Simulation summary

compound	space group	case	theory	remark	result	measured
hexagonal Cu2AlSn	P-6m2	neutral Al vacancy (V_Al), 32-atom cell, μ_i = μ_i(pure element)	LDA	doubtful: it includes the strain energy of another functional's geometry	formation energy 2.14 eV	-
cubic MgZnRh4O8	F-43m	neutral O vacancy (V_O) (next to 3 Rh and 1 Zn), supercell size: 28 atoms	HSE06@PBE	-	calculated widest gap near the Fermi level 2.305 eV; calculated gap between filled and empty levels 2.305 eV	-
tetragonal SnGeO4(1 0 0) slab	P-421m	thickness t = 6.9 Å	PBEsol	-	calculated band gap 1.78 eV	-
CSi3	P3m1	-	r²SCAN+rVV10	doubtful: it includes the strain energy of another functional's geometry	formation energy 0.28 eV per atom	-
trigonal ZrTi2N3	P-3m1	neutral Zr vacancy (V_Zr), 24-atom cell, μ_i = μ_i(pure element)	rSCAN	doubtful: it includes the strain energy of another functional's geometry	formation energy 2.75 eV	-
orthorhombic WMoTe4	Pmmn	two-dimensional (2D) nanosheet, N = 2 layers	PBE	-	electron affinity 3.07 eV	-
trigonal Ge3C	P3m1	neutral H in an interstitial position (H_i), Ge-rich limit, 36-atom supercell	SCAN	doubtful: it includes the strain energy of another functional's geometry	formation energy 0.13 eV	-
trigonal CoAl2(11-20) slab	P-3m1	thickness t = 4.1 Å	PBEsol	-	magnetic moment 0.32 μB per atom	-
Sn4As3	R-3m	neutral As vacancy (site 1 of 2), 28-atom cell, Sn-rich	PET-OMAD-S (machine-learned potential)	-	formation energy 0.85 eV	-
tetragonal SrCaSbI	P4/mmm	-	PBE+D4	-	volume 35.0 Å³ per atom	-
zinc-blende ZnS	F-43m	-	PET-OMat-S+D3(BJ) (machine-learned potential)	-	volume 19.5 Å³ per atom	volume 19.78 Å³/atom (diffraction)
TaReS4	Pm	sheet, 3 layers	PBE+D3(BJ)	doubtful	electron affinity 4.53 eV	-
orthorhombic WSi2	Immm	Zn replacing Si (Zn_Si), biaxial ε_∥ = -0.5% on (100), doping level 1/18	PBEsol	-	lattice constant a 3.186 Å; lattice constant b 3.220 Å; lattice constant c 7.775 Å; mean distance from the doped site to its 10 nearest neighbours 2.618 Å; change in volume per atom 0.207 %	-
monoclinic Ti2GeSi3(1 0 0) slab	C2	thickness t = 8.4 Å	PBEsol	-	work function 4.27 eV	-
orthorhombic Sn4SiCGe4	Imm2	-	PET-OMat-S (machine-learned potential)	-	formation energy 0.31 eV per atom	-
BaNaP6	Cm	Ta substituting for Na, 1 in 4	PBE	-	substitution energy 1.36 eV	-
rhombohedral CuCrS2	R3m	-	PBEsol	-	largest spin moment on one atom 2.599 μB	ordered moment 2.37 μB (for Cr, by neutron diffraction)
tetragonal CdTeMoO6	P-421m	-	PBE	doubtful: it includes the strain energy of another functional's geometry	formation energy -1.43 eV per atom	-
monoclinic TaWGe2Si2	C2/m	-	MACE-MPA-0 (machine-learned potential)	-	lowest optical phonon at the zone centre (negative if imaginary) 117.1 cm⁻¹	-
rhombohedral GaAl3O6	R3	Si replacing Ga (Si_Ga), 1 in every 4 substituted	SevenNet-l3i5 (machine-learned potential)	-	substitution energy -0.25 eV	-
rhombohedral In2PAs	R3m	neutral In self-interstitial (In_i), 32-atom cell, μ_i = μ_i(pure element)	BLYP	doubtful: it includes the strain energy of another functional's geometry	formation energy 4.36 eV	-
TiSnS3Se	P3m1	neutral S-on-Se antisite, 24-atom cell	HSE06	-	calculated widest gap near the Fermi level 0.631 eV; calculated gap between filled and empty levels 0.631 eV	-
tetragonal HfZrSi2O8	I-4m2	-	PBE	-	static dielectric constant 13.0	-
monoclinic SnSi2	C2/m	-	PET-OMAD-S (machine-learned potential)	-	formation energy 0.10 eV per atom	-